First-principles data

α-Na2B4O7 (space group P-1) by HSEsol => lattice constant a 6.499 Å, lattice constant b 8.611 Å, lattice constant c 10.437 Å, cell angle α 93.17 degrees, cell angle β 94.54 degrees, cell angle γ 90.64 degrees
zircon-type terbium orthovanadate by HSE => lattice constant a 7.161 Å, lattice constant c 6.276 Å; vs experiment: a = 7.179, c = 6.324 Å (zircon)
cubic LuIr2 (space group No. 227) by rVV10 => lattice constant a 7.582 Å; vs experiment: a = 7.46 Å (diffraction)
trigonal CaZn2N2 (space group No. 164) by HSE => lattice constant a 3.448 Å, lattice constant c 5.987 Å; vs experiment: a = 3.464, c = 6.01 Å (powder X-ray diffraction)
cubic Co2MnSn (space group No. 225) by vdW-DF-cx => lattice constant a 5.914 Å; vs experiment: a = 6 Å (L2_1 Heusler, bulk)
L21 Pd2MnSn by PBE0 => lattice constant a 6.425 Å; vs experiment: a = 6.38 Å (L21, 298 K)
γ-CsPbI3 (space group Pnma) by rVV10 (remark: it relaxed far from the starting structure) => lattice constant a 9.255 Å, lattice constant b 12.562 Å, lattice constant c 8.120 Å; vs experiment: a = 8.864, b = 12.484, c = 8.578 Å (295 K, diffraction, on the paper's own axes)
L12 Fe3Pt (space group No. 221) by OFR2 => lattice constant a 3.699 Å; vs experiment: a = 3.87 Å (diffraction)
orthorhombic dicalcium ferrite (Ca2Fe2O5) (space group No. 62) by vdW-DF2 => lattice constant a 5.582 Å, lattice constant b 15.025 Å, lattice constant c 5.639 Å; vs experiment: a = 5.39, b = 14.68, c = 5.64 Å (diffraction, on the paper's own axes)
L10 PtHg by vdW-DF3-opt2 => lattice constant a 2.998 Å, lattice constant c 3.927 Å; vs experiment: a = 2.971, c = 3.825 Å (diffraction)
Magnéli phase V5O9 (space group P-1) by BEEF-vdW => lattice constant a 5.537 Å, lattice constant b 7.072 Å, lattice constant c 8.446 Å, cell angle α 69.37 degrees, cell angle β 75.15 degrees, cell angle γ 70.81 degrees; vs experiment: a = 5.47 Å (four-circle X-ray diffraction, on the paper's own axes)
monoclinic gadolinium calcium oxoborate (Ca4GdO(BO3)3) (space group No. 8) by RPBE => lattice constant a 8.237 Å, lattice constant b 16.364 Å, lattice constant c 3.626 Å, cell angle β 101.41 degrees; vs experiment: a = 8.105, b = 16.032, c = 3.56 Å (295 K, powder XRD, on the paper's own axes)
orthorhombic Sb2Se3 (space group Pnma) by r2SCAN+D3 => lattice constant a 12.003 Å, lattice constant b 3.985 Å, lattice constant c 11.593 Å; vs experiment: a = 11.68 Å (300 K, on the paper's own axes)
rocksalt lanthanum mononitride (space group No. 225) by GGA-PBE => lattice constant a 5.310 Å; vs experiment: a = 5.3 Å (NaCl type)
CaFe4Sb12 (space group Im-3) by GGA-PBE => lattice constant a 9.200 Å; vs experiment: a = 9.156 Å (powder X-ray diffraction)
zircon-type holmium vanadate by optB88-vdW => lattice constant a 7.125 Å, lattice constant c 6.287 Å; vs experiment: a = 7.121, c = 6.293 Å
orthorhombic molybdenum(III) bromide (MoBr3) (space group No. 59) by PBE+D3 => lattice constant a 6.032 Å, lattice constant b 11.389 Å, lattice constant c 6.586 Å; vs experiment: a = 6.077, b = 11.442, c = 6.605 Å (298 K, diffraction, on the paper's own axes)
tetragonal manganese germanium phosphide (MnGeP2) (space group No. 122) by revPBE => lattice constant a 5.597 Å, lattice constant c 10.687 Å
orthorhombic lanthanum tritelluride (LaTe3) (space group No. 63) by MS2 => lattice constant a 4.370 Å, lattice constant b 26.886 Å, lattice constant c 4.372 Å; vs experiment: a = 4.392, b = 26.245, c = 4.417 Å (powder XRD, on the paper's own axes)
layered perovskite SRO214 by r2SCAN0 => lattice constant a 3.865 Å, lattice constant c 12.661 Å; vs experiment: a = 3.871, c = 12.702 Å (K2NiF4 type)
tetragonal europium diselenide (EuSe2) (space group No. 140) by B3LYP => lattice constant a 6.528 Å, lattice constant c 8.047 Å; vs experiment: a = 6.396, c = 7.859 Å (tetragonal, single crystal, 273 K, single-crystal X-ray diffraction)
orthorhombic Cs2CdSn3Se8 (space group No. 19) by LAK => lattice constant a 8.154 Å, lattice constant b 13.164 Å, lattice constant c 19.027 Å; vs experiment: a = 7.934, b = 12.734, c = 18.539 Å (293 K, diffraction, on the paper's own axes)
Ru2VSi (space group Fm-3m) by r²SCAN => lattice constant a 5.897 Å
tetragonal zinc manganese oxide (ZnMn2O4) (space group No. 141) by SCAN => lattice constant a 5.694 Å, lattice constant c 9.222 Å; vs experiment: a = 8.087 Å (tetragonally distorted spinel)